Simulation summary

With PBEsol, we obtain for Sr4ZrTi3O12 in Pmmm (+0.5% biaxial strain in the (010) plane) an atomic volume of 12.5 Å³ per atom. Calculations on Mg2Zn3SeTe4 in R3m with PBE yield an atomic volume of 30.1 Å³ per atom. With CHGNet 0.3.0 (machine-learned potential), we obtain for Sn₃Ge₃Se₃TeS₂ in Amm2 (under 1.5 GPa) (remark: doubtful: it relaxed to a cell whose proportions differ from the given one's by over 8%) an atomic volume of 25.2 Å³ per atom. With PBEsol, we obtain for MnBi in P6₃/mmc (under 4.5 GPa) an atomic volume of 20.4 Å³ per atom. When MnBi (P63/mmc) at ambient pressure is measured, the volume is 24.50 Å³/atom (diffraction).